Computed values

## Hf2IMgN3 (P4/mmm), (110) surface, 4.5 Å film
LDA results
valence band maximum below the vacuum level: 4.82 eV

## BaCu2Ga (R-3m), (11-20) surface, 8.7 Å film
PBE results
computed band-gap energy: 0.00 eV

## S2TlY (R-3m), (11-20) surface, 5.9 Å film
r2SCAN results
conduction band minimum below the vacuum level: 3.12 eV

## MgZnO2 (I41/amd), (001) surface, 10.6 Å film
PBEsol results
valence band maximum below the vacuum level: 4.53 eV

## In2MoO6 (P42/mnm), (001) surface, 14.4 Å film
PBEsol results
remark: doubtful: it includes the strain energy of another functional's geometry
E_surf: 1.25 J/m2

## CoO4Zn3 (Pm)
PBE results
maximum local spin moment: 2.455 Bohr magnetons

## Co2FePt (Pmmm), (110) surface, 8.4 Å film
r2SCAN results
remark: doubtful: it includes the strain energy of another functional's geometry
E_surf: 1.89 J/m2

## B2NP (P3m1), (11-20) surface, 8.7 Å film
r2SCAN results
valence band maximum below the vacuum level: 4.85 eV

## corundum-type In2O3, (10-11) surface, 9.2 Å film
PBE results
conduction band minimum below the vacuum level: 5.71 eV
expt.: In2O3 (Ia-3): electron affinity 4.5 eV

## delta-GaSe
PBE+D3(BJ) results
unit-cell parameter a: 3.772 Å
unit-cell parameter c: 31.77 Å
crystallographic density D_x: 5.044 g cm⁻³
mean nearest-neighbor separation: 2.460 Å
average spacing between adjacent layers: 7.944 Å
expt.: a = 3.755, c = 31.99 Å (4-layer polytype, crystal structure determination); GaSe (hexagonal (lamellar)): density 5.01 g/cm³

## BiSbTe3 (P2/m), 2D sheet, 1 layer
optB88-vdW results
remark: doubtful: it includes the strain energy of another functional's geometry
ΔH_f: -0.09 eV per atom

## wurtzite AlN (P63mc)
PBE results
conduction-band effective mass: 0.30 m_0

## LiPZn, (110)-cut slab, about 8 Å thick, with Hg for the outermost Li
PBEsol results
E_vac − E_F: 4.95 eV

## NbO4W (Cmmm)
PBE results
bulk elastic modulus: 258 GPa

## CdS4SeZn4 (Imm2), neutral zinc-site vacancy (V_{Zn}) (site 2 of 4), 30-atom cell
r2SCAN results
remark: doubtful: the moment doesn't fit the electron count, so bands are partly filled on this k-mesh
total spin magnetic moment of the cell: 1.784 Bohr magnetons
maximum local spin moment: 0.179 Bohr magnetons

## t-LaNbO4, (001) surface, 5.7 Å film
PBEsol results
E_surf: 0.70 J/m2